Formula; Space group; Case; Theory; Remark; Result; experimental value
CdTiH3F3; Pmmm; -; rev-vdW-DF2; -; "density of states N(E) averaged over approximately E_F ± 0.2 eV 0.126 states/eV per atom; near-E_F spin polarization 63.84 %; largest local magnetic moment (spin contribution) 0.376 μB"; -
LuBiAl2O6; R3; -1.2% biaxial strain in the (0001) plane; SevenNet-0 (machine-learned potential); -; volume 10.6 Å³ per atom; -
Cu2AlGaO4; Imm2; +0.5% biaxial strain in the (001) plane; LDA; -; electron effective mass m* 0.53 m_0; -
Zr3HfO8; Amm2; -3% uniaxial strain along [100]; PBE; -; "maximum distance from Zr to its first-shell neighbors 2.098 Å; average Poisson strain 1.151 %"; -
Ba3Sn2; P43212; -0.5% uniaxial strain along [001]; LDA; -; "directionally averaged hole effective mass (harmonic mean) 0.796 m_0; energy difference ΔE with respect to the unstrained lattice 0.171 meV per atom; σ (uniaxial, tension positive) -0.257 GPa"; -
Ba3CrNiO6; R-3c; -; PBE+U; -; "a 10.21 Å; length of lattice vector c 11.12 Å"; -
KMnSe2; R3m; -; PET-OMat-S (machine-learned potential); not the ground state; heat of formation -0.73 eV atom⁻¹; -
NbSiC2; P63mc; -; MACE-MPA-0 (machine-learned potential); -; volume 12.8 Å³ per atom; -
Hf2ZrS2Se4; -; sheet, -2% biaxial strain in its plane; PBE; -; "⟨d_NN⟩ 2.598 Å; thickness between the outermost atoms 3.313 Å; smallest first-neighbour distance of hafnium 2.527 Å; maximum distance from Hf to its first-shell neighbors 2.686 Å"; -
SnGeSeTe; R3m; -; PBEsol; -; computed band gap 0.22 eV; -
ScBi2FeO6; R3; +1% biaxial strain in the (0001) plane; PBEsol+U; -; computed band gap 2.01 eV; -
WCu; P4/mmm; -3% biaxial strain in the (001) plane; PET-OMAD-S (machine-learned potential); -; "energy difference ΔE with respect to the unstrained lattice 27.86 meV per atom; average in-plane stress (tensile positive) -11.61 GPa"; -
CdGa2Se4; C2; -; HSE06@PBE; -; computed band gap 2.29 eV; CdGa2Se4 (defect chalcopyrite, I-4): band gap 2.43 eV (298 K)
Cu2InScO4; P-3m1; on the lattice of Cu2InAlO4; SevenNet-l3i5 (machine-learned potential); -; bulk modulus B 199 GPa; -
CrVTe4; Imma; at 2 GPa; AM05; -; "density of states N(E) averaged over approximately E_F ± 0.4 eV 0.714 states/eV per atom; near-E_F spin polarization 54.56 %; largest local magnetic moment (spin contribution) 3.006 μB"; -
CoVO4; Cmmm; -; PBEsol; -; "density ρ 5.358 g cm⁻³; ⟨d_NN⟩ 1.860 Å; a 6.161 Å; lattice constant b 6.237 Å; length of lattice vector c 2.805 Å; mean bond length between the Co site and its 6 nearest neighbours 1.855 Å"; -
Ba2WReO6; Fm-3m; -; PBEsol; -; "density ρ 9.497 g cm⁻³; ⟨d_NN⟩ 2.156 Å; a 8.031 Å; mean bond length between the Ba site and its 12 nearest neighbours 2.840 Å"; -
Li7TaO6; R3; -; r²SCAN; doubtful; electron effective mass m* 2.67 m_0; -
TaPtSe4; P2/m; -; rev-vdW-DF2; -; volume 22.6 Å³ per atom; -
FeCo2Te4; C2/m; at 5 GPa; r2SCAN+rVV10; -; "density of states N(E) averaged over approximately E_F ± 0.2 eV 0.328 states/eV per atom; near-E_F spin polarization 4.81 %; largest local magnetic moment (spin contribution) 2.369 μB"; -
In4GaSb2As3; R3m; -; PET-MAD-S 1.6 (machine-learned potential); without LO-TO splitting; highest optical phonon frequency at Γ 228 cm^-1; -
Au2In6Sn; P-3m1; -2.4% biaxial strain in the (0001) plane; r²SCAN; doubtful; "density of states N(E) averaged over approximately E_F ± 0.4 eV 0.325 states/eV per atom; energy difference ΔE with respect to the unstrained lattice 9.272 meV per atom"; -
Sc2Ge2S5; P-3m1; -; vdW-DF-cx; doubtful: it includes the strain energy of another functional's geometry; heat of formation -1.37 eV atom⁻¹; -
silver; Im-3m; -; GFN1-xTB (tight binding); -; energy relative to hcp 34.08 meV per atom; -
BaSrTi2O6; Cm; -; PBEsol; -; "lowest zone-centre optic mode frequency (negative when imaginary) 95.79 cm^-1; one-third of the trace of the high-frequency dielectric tensor 6.184; direction-averaged n(0) 2.487"; "Ba0.5Sr0.5TiO3 (alloy, Pm-3m): electronic permittivity 5.72 (298 K, square of refractive index, film deposited at 40% OMR, refractive index squared); Ba0.5Sr0.5TiO3 (alloy, perovskite, Pm-3m): refractive index 2.19 (film, at 850 nm, average over 800-900 nm, Swanepoel envelope)"
w-BN; P63mc; -; PBE; -; "elastic stiffness c33 1028 GPa; elastic stiffness c44 330.6 GPa; Voigt-Reuss-Hill Poisson ratio ν_VRH 0.119; empirically estimated Vickers hardness 57.90 GPa; isotropic aggregate V_P 16.09 km s⁻¹; shear sound speed (polycrystalline) 10.58 km s⁻¹"; "Knoop hardness 34 GPa (wurtzite (w-BN)), longitudinal speed of sound 16000 m/s (wurtzite, orientational average, inelastic X-ray scattering), transverse speed of sound 11450 m/s, or 11.45 km/s (wurtzite, orientational average, inelastic X-ray scattering); BN (F-43m): Poisson's ratio 0.12 (single crystal, dense-aggregate value from single-crystal elastic constants)"
Zn2SSe; P3m1; -1.5% uniaxial strain along [11-20]; r²SCAN; -; "a 3.907 Å; length of lattice vector c 25.66 Å; density ρ 4.785 g cm⁻³; ⟨d_NN⟩ 2.362 Å; smallest first-neighbour distance of zinc 2.326 Å; maximum distance from Zn to its first-shell neighbors 2.459 Å"; -
RuIr3O8; C2/m; -; LDA; -; volume 10.3 Å³ per atom; -
Ge5Si7; P3m1; -; GFN1-xTB (tight binding); -; lowest zone-centre optic mode frequency (negative when imaginary) 40.39 cm^-1; -
K3Au3Sb2; R-3m; -; PBE; -; computed minimum direct band gap 1.139 eV; -
Rb3Ge3Br2ClI6; Cm; +0.75% biaxial strain in the (001) plane; PBEsol; -; volume 37.1 Å³ per atom; -
Tl; P63/mmc; -; PBE; -; volume 31.1 Å³ per atom; volume 28.57 Å³/atom (297 K, diffraction)